Computed values

At the r²SCAN level, V2Bi24O41 (space group P222, No. 16) (remark: without LO-TO splitting) shows a highest optical phonon frequency at Γ of 819 1/cm. At the PBE0 level, Sr2Br3F13 (space group P-1, No. 2) (remark: without LO-TO splitting) shows a highest optical phonon frequency at Γ of 613 1/cm. According to r²SCAN+U, iron(III) titanate (space group C2/c, No. 15) (remark: without LO-TO splitting) has a highest optical phonon frequency at Γ of 745 1/cm. According to r²SCAN, NaVO3 (space group R3c) (remark: without LO-TO splitting) has a highest optical phonon frequency at Γ of 935 1/cm. According to HSE, double perovskite lanthanum zinc titanate (remark: without LO-TO splitting) has a highest optical phonon frequency at Γ of 712 1/cm. According to HSE, Ti7GeO16 (space group Pmmm, No. 47) (remark: without LO-TO splitting) has a highest optical phonon frequency at Γ of 834 1/cm. At the r²SCAN level, HfTiSnO6 (space group Pna21) (remark: without LO-TO splitting) shows a highest optical phonon frequency at Γ of 803 1/cm. At the r²SCAN level, dialuminium titanium pentaoxide (space group C2/c, No. 15) (remark: without LO-TO splitting) shows a highest optical phonon frequency at Γ of 828 1/cm. According to r²SCANh, monoclinic yttrium oxytungstate (remark: without LO-TO splitting) has a highest optical phonon frequency at Γ of 854 1/cm. According to HSE06+D3, platinum(IV) selenide (space group R-3m, No. 166) (remark: without LO-TO splitting) has a highest optical phonon frequency at Γ of 246 1/cm. At the r²SCANh level, rhombohedral barium metatitanate (remark: without LO-TO splitting) shows a highest optical phonon frequency at Γ of 552 1/cm. As measured, it has a highest zone-centre phonon of 522 cm⁻¹ (single crystal, Raman scattering). At the HSE level, Nb4Li2O11 (space group Cc, No. 9) (remark: without LO-TO splitting) shows a highest optical phonon frequency at Γ of 923 1/cm. According to r²SCAN+U, LaRhWO6 (space group C2/m) (remark: without LO-TO splitting) has a highest optical phonon frequency at Γ of 969 1/cm. At the r²SCAN level, wurtzite magnesium telluride (remark: without LO-TO splitting) shows a highest optical phonon frequency at Γ of 265 1/cm. At the r²SCAN level, WHfRbCsB2O9 (space group Cc, No. 9) (remark: without LO-TO splitting) shows a highest optical phonon frequency at Γ of 1359 1/cm. According to r²SCANh, CsLuO4 (space group I41/a, No. 88) (remark: without LO-TO splitting) has a highest optical phonon frequency at Γ of 869 1/cm.